Computed values

## CuF4Na [C2/m]
AFQMC on cohesion (against r2SCAN) results
cohesive energy correction ΔE_coh from AFQMC: -0.24 eV per atom

## lithium iron dioxide [Pna21], transition: Néel
r2SCAN+U fit to orders, Monte Carlo results
T_N (fit to magnetic configurations): 643 K
expt.: LiFeO2 (tetragonal, I41/amd): Néel temperature = 315 K (approximate)

## LiMn2NSn [P4/mmm]
PBE results
density ρ: 6.57 g/cm³
energy above the convex hull of competing phases: -2 meV/atom
cohesive energy: 3.87 eV per atom
electronic density of states at the Fermi level N(EF): 0.39 per eV per atom

## Ba2Mn2CoAs2O2 [I4/mmm]
r2SCAN results
average volume per atom: 19.6 Å³/atom

## hexagonal gadox [P-3m1]
r2SCAN results
theoretical minimum direct energy gap: 3.33 eV
expt.: optical gap = 4.6 eV (roughly, at an unstated temperature)

## F6InPa [R-3]
HSE06 results
theoretical minimum direct energy gap: 3.46 eV

## F9Mn2Rb3 [C2]
r2SCAN+U+rVV10 results
average volume per atom: 15.0 Å³/atom

## AcBiO6Ra2 [R-3]
HSE06 results
theoretical minimum direct energy gap: 3.83 eV

## double perovskite CrLa2MnO6
r2SCAN results
density ρ: 6.69 g/cm³
cohesive energy: 6.23 eV per atom

## Cr2FeO7 [P1]
r2SCAN+U results
largest atom-resolved magnetic moment: 3.85 μ_B
spontaneous magnetization: 0.31 T
abs(P(EF)): 100 %
energy of the lowest non-ferromagnetic order relative to the ferromagnetic state: 20 meV per magnetic atom

## C2FeKN2 [C2/m]
r2SCAN results
E_form: 0.09 eV per atom

## Cr2H5P4Rb9 [C2/m]
r2SCAN+rVV10 results
largest atom-resolved magnetic moment: 1.79 μ_B
spontaneous magnetization: 0.00 T

## HgITe [P21/c]
HSE06 results
theoretical bandgap: 0.96 eV

## vanadyl arsenate [Cc]
r2SCAN results
density ρ: 3.73 g/cm³
energy above the convex hull of competing phases: 14 meV/atom
cohesive energy: 4.96 eV per atom

## CuFePd [P3m1]
r2SCAN results
largest atom-resolved magnetic moment: 3.21 μ_B
spontaneous magnetization: 1.02 T
abs(P(EF)): 39 %
energy of the lowest non-ferromagnetic order relative to the ferromagnetic state: 80.7 meV per magnetic atom

## SmRh6InB2 [Fm-3m]
r2SCAN results
average volume per atom: 14.4 Å³/atom